Crystal & Symmetry & Case & measured & Functional & E_form [eV per atom] \\
\hline
1T-GeS2 & P-3m1, #164 & - & GeS2 (P21/c): formation enthalpy -125 kJ/mol (at 298 K, by fluorine bomb calorimetry) & r2SCAN+rVV10 & -0.29 \\
S7TiWZr & P1, #1 & - & - & r2SCAN+rVV10 & -1.25 \\
Br8Fe7O18Sb10 & P-1, #2 & - & - & r2SCAN+U+rVV10 & -1.36 \\
O4Sc3 & P2/c, #13 & - & - & r²SCAN & -3.54 \\
GaSi2Zr & Cmcm, #63 & - & - & r²SCAN & -0.47 \\
AsBePSn & Cc, #9 & - & - & r²SCAN & -0.27 \\
Ag2O5PtZr & C2/m, #12 & - & - & r²SCAN & -1.43 \\
As5CdCuSi3 & Fdd2, #43 & - & - & r2SCAN+rVV10 & -0.11 \\
BaInAlSi & Pmn21 & - & - & r²SCAN & -0.41 \\
CdAl3Sb5 & P21 & - & - & r2SCAN+rVV10 & -0.15 \\
MgInZrN3 & R3m & - & - & r²SCAN & -0.99 \\
Al2C & P21/c, #14 & - & - & r²SCAN & -0.12 \\
Sc6Ge & P21 & - & - & r²SCAN & -0.29 \\
MoTcP2 & P-6m2 & - & - & PBEsol & -0.67 \\
BiO2Sc & R-3m, #166 & - & - & r2SCAN+rVV10 & -2.39 \\
AlBi3Cu3In & P21/c, #14 & - & - & r2SCAN+rVV10 & -0.06 \\
AlNaO8V3 & R-3m, #166 & - & - & r2SCAN+U & -2.45 \\
Ba4LiMnO12TeW & R3m, #160 & - & - & r2SCAN+U & -2.56 \\
Se7WZr2 & P21/m, #11 & - & - & r2SCAN+rVV10 & -1.05 \\
AlInNbTe5 & P-1, #2 & - & - & r2SCAN+rVV10 & -0.47 \\
Fe6Ga5Nb & Cmmm, #65 & - & - & BEEF-vdW & -0.07 \\
Ag3Ba3V4 & Cmmm, #65 & - & - & r²SCAN & 0.17 \\
CuNiPd3Se4 & P21, #4 & - & - & r²SCAN & -0.28 \\
Hf4PtSi5 & C2/m, #12 & - & - & r²SCAN & -0.82 \\
NbO8W3 & Pmmm, #47 & - & - & r2SCAN+U & -2.19 \\
CmFe3Si2 & P6/mmm & - & - & r²SCAN & -0.36 \\
BaCo2GeO6 & P-31m, #162 & ISPIN = 1 & - & r2SCAN+U & -1.87 \\
CdCs2I6Sr & R3, #146 & - & - & r2SCAN+rVV10 & -1.46 \\
CoGaLi3MnMo2O8 & P2, #3 & - & - & r2SCAN+U & -1.97 \\
Ag2NbO3 & R-3, #148 & - & - & r2SCAN+rVV10 & -1.75 \\
AuSeTa & Pnma, #62 & - & - & r2SCAN+rVV10 & -0.25 \\
Zn2PdIrS5 & C2 & - & - & r2SCAN+rVV10 & -0.62 \\